Calculated properties

Q: What does MACE-MPA-0 (machine-learned potential) give for trigonal Si5C (P3m1, trigonal)?
A: The mean atomic volume is 17.0 Å³ per atom.

Task: estimate the MACE-MPA-0 (machine-learned potential) result for monoclinic In2GaAlP3Sb (Cm, monoclinic).
Answer: mean atomic volume 25.6 Å³ per atom

Q: What does r2SCAN give for Cd2MgHg2ZnS6 (Cm) (-2% biaxial strain in the (001) plane)?
A: The mean atomic volume is 23.7 Å³ per atom.

As measured, unstrained AgAlSe2 (I-42d) has a volume of 23.83 Å³/atom (diffraction).
Q: What does PBEsol give for trigonal AgAlSe2 (P3m1, trigonal) (ε_[1-100] = +1%, uniaxial)?
A: The mean atomic volume is 21.0 Å³ per atom.